formula	symmetry	system	functional	remark	mean atomic volume [Å³/atom]	observed
Ga3AlN3Sb	Cm	-	BEEF-vdW	-	15.2	-
V-Zn-Pt compound V2Zn5Pt	C222, orthorhombic	-	GGA-PBEsol	-	13.8	-
zirconium vanadium nickel silicide (ZrVNiSi3)	Amm2, orthorhombic	-	MACE-MPA-0 (machine-learned potential)	-	14.4	-
BaPbCdO2Br2	Cm, monoclinic	-	GGA-PBEsol	-	23.9	-
barium calcium iridium germanide (BaCaIr2Ge6)	Amm2, orthorhombic	-	r2SCAN meta-GGA	-	20.4	-
InAlP2	R3m	-	r2SCAN meta-GGA	-	23.1	-
Sc-Pt-Ag compound Sc2PtAg	P4/mmm, tetragonal	-	r2SCAN meta-GGA	-	18.7	-
Bi4Se3O4	Amm2, orthorhombic	(010)-plane biaxial strain: -2.4%	HSE06 hybrid DFT	-	19.1	-
V-Pd-Pt compound V2Pd5Pt	I4/mmm, tetragonal	-	SevenNet-0 (machine-learned potential)	-	14.9	-
L12 Pt3Ag	Pm-3m, cubic	uniaxial strain ∥ [110]: +1%	HSE06 hybrid DFT	-	15.6	unstrained Pt3Ag (Pm-3m): volume 14.83 Å³/atom (diffraction)
WVSe3Te	P3m1, trigonal	-	HSE06+D3(BJ)	-	19.9	-
Mg5NbO6	C2/m	-	MS-PBEl	-	10.0	-
2H-tin disulfide	P-3m1, trigonal	(0001)-plane biaxial strain: -4.5%	rev-vdW-DF2	-	21.8	-
calcium titanium oxide (Ca2TiO4)	Pbam, orthorhombic	-	AM05	-	12.0	-
wurtzite-stannite Cu2CdSiS4	-	uniaxial strain ∥ [010]: +1.5%	r2SCAN meta-GGA	-	19.2	unstrained Cu2CdSiS4 (Pmn21): volume 19.24 Å³/atom (diffraction)
magnesium nickel oxide (MgNiO2)	Pmmm, orthorhombic	-	AM05	-	9.0	-
CaY2InO	P4/mmm	-	HSE06 hybrid DFT	-	22.0	-
Cd5S4Te	I-4m2, tetragonal	-	Stillinger-Weber (force field)	-	26.5	-
Hf4PtPd	P4/mmm	-1.2% uniaxial strain along [001]	r2SCAN meta-GGA	-	19.2	-
YScCTe	P6_3mc, hexagonal	-	DFT-LDA	-	19.0	-
LaInCu2O4	P-3m1	-	GGA-PBEsol	-	15.9	-
Cu-Ag-Zn compound Cu2AgZn	P4mm, tetragonal	-	DFT-LDA	doubtful: it relaxed to a cell whose proportions differ from the given one's by over 8%	12.6	-
Cu2SnSeTe2	Cmc21	-	r2SCAN meta-GGA	-	26.9	-
In4Se3 (tetraindium triselenide)	R-3m, rhombohedral	-	DFT-LDA	-	24.7	-